First-principles data

Nb3CN2 (11-20) (P-6m2), 6.0 Å film; DFT (PBE); vacuum work function: 4.0 eV
WC (P63/mmc), (10-10) surface, 10.1 Å film; DFT (PBEsol); vacuum work function: 4.6 eV [expt.: WC (P-6m2): work function 4.3 eV]
Ag, (0001) slab, about 14 Å thick, with Cu for the outermost Ag; vdW-DF-C09; vacuum work function: 4.3 eV
TaNb, (010) slab, about 14 Å thick ({110} on the underlying cubic axes), with Hf for the outermost Nb; SCAN; vacuum work function: 4.6 eV
Mo (110), 11.0 Å film; DFT (PBE); vacuum work function: 4.2 eV [expt.: work function 4.95 eV ((110) face)]
HfZrAs4 (100) (Pmn2_1), 5.5 Å film; DFT (PBEsol); vacuum work function: 4.6 eV
CoNiGeSi (010) (Pmn2_1), 10.6 Å film; DFT (PBE); vacuum work function: 4.7 eV
MgFeF4, (100) slab, about 10 Å thick ({110} on the underlying tetragonal axes), with Br for the outermost F; r2SCAN meta-GGA (remark: doubtful); vacuum work function: 5.2 eV